Computed values

| Compound | Space group | Case | Theory | Remark | Result | observed |
|---|---|---|---|---|---|---|
| SrCaMgSe<sub>3</sub> | #15 | - | HSE06 hybrid DFT | - | lattice constant a 7.284 Å; lattice constant b 12.50 Å; lattice constant c 7.276 Å; density 4.162 g/cm³; mean distance to the nearest neighbour 2.852 Å; β of the conventional cell 110.4 ° | - |
| ordered In<sub>0.4</sub>Al<sub>0.6</sub>N | #160 | external pressure of 15 GPa | DFT (PBEsol) | doubtful | static dielectric constant 9.6 | - |
| Ba<sub>4</sub>Zn<sub>5</sub>Bi | #12 | - | HSE06 hybrid DFT | - | volume 31.8 Å³ per atom | - |
| B1 zinc monoxide | - | under uniaxial strain of -1.5% in the [111] direction | r²SCAN+D4 | - | volume 9.6 Å³ per atom | unstrained ZnO (P63mc): volume = 11.90 Å³/atom (293 K, diffraction) |
| SrNiAuZn | R3m | - | BLYP | - | density of states within about 0.2 eV of the Fermi level 0.463 states/eV per atom; mean Fermi velocity 5.224 10⁵ m/s | - |
| HfTiN<sub>2</sub>O | #107 | - | vdW-DF-cx | - | calculated band gap 0.98 eV | - |
| Pb5SnTe6 | C2/m | - | N12 | - | hole mass (harmonic mean over directions) 0.118 m_e | - |
| BaYSe2F | P4/mmm | -2% biaxial strain in the (001) plane | GW (G0W0 from r²SCAN) | - | calculated smallest direct gap 3.331 eV | - |
| ZrRu<sub>4</sub>Zn<sub>2</sub>Ge | #123 | - | r2SCAN meta-GGA | - | volume 14.3 Å³ per atom | - |
| CaSiAs<sub>2</sub> | #122 | - | mBEEF | - | hole mass (harmonic mean over directions) 0.356 m_e | - |
| Ca<sub>4</sub>PAsI<sub>2</sub> | #10 | - | PET-MAD-S 1.6+D3(BJ) (machine-learned potential) | - | formation energy -1.76 eV per atom | - |
| Ca<sub>5</sub>MgGe<sub>2</sub>O<sub>2</sub> | #44 | - | DFT-LDA | doubtful: the cell and its end members may not have kept one structure | energy of mixing from Ca3GeO and Mg3GeO in the Imma structure 4.156 meV/atom | - |
| hexagonal tungsten monocarbide | - | -1.5% (11-20) biaxial strain | HSE06 hybrid DFT | - | calculated band gap 0.00 eV | unstrained WC (P-6m2): band gap = 0 eV (a metal, no gap) |
| HfZrGa | #194 | - | BEEF-vdW | - | volume 19.8 Å³ per atom | - |
| ordered PtAl<sub>0.25</sub>Ga<sub>0.75</sub>Ge | #215 | under uniaxial strain of -1% in the [001] direction | CHGNet 0.3.0 (machine-learned potential) | without LO-TO splitting | highest zone-center phonon 158 cm⁻¹ | - |
| SrPdAs | #194 | - | HSE06 hybrid DFT | - | calculated band gap 0.00 eV | - |